Simulation summary

formula, symmetry, theory, volume per atom [Å3/atom], observed
MgV2O2F6, "P1, no. 1", r2SCAN+U, 13.5, -
Ir2Ta9S6, P-62m, DFT (r2SCAN), 18.8, -
C5H13ClN2O2S, "P21/m, no. 11", r2SCAN+rVV10, 8.7, "volume 8.97 Å³/atom (100 K, diffraction)"
Sr2SiF8, "C2/m, no. 12", DFT (r2SCAN), 14.1, -
Ba6RhN2Br3, C2/m, r2SCAN+rVV10, 30.4, -
AcPtSnO6, "P-31c, no. 163", DFT (r2SCAN), 14.8, -
Ca5MgCu4, "C2/m, no. 12", DFT (r2SCAN), 26.8, -
Rh3InC, "Pm-3m, no. 221", DFT (r2SCAN), 13.6, -
BaCaPd4, "F-43m, no. 216", DFT (r2SCAN), 20.2, -
Pr3GeO5(PO4), "P21/c, no. 14", DFT (r2SCAN), 13.9, volume 13.76 Å³/atom (diffraction)
Y10Ge3Bi3, P-62m, DFT (r2SCAN), 27.1, -
Tl3Nd2HoS6, "C2/m, no. 12", r2SCAN+rVV10, 26.9, -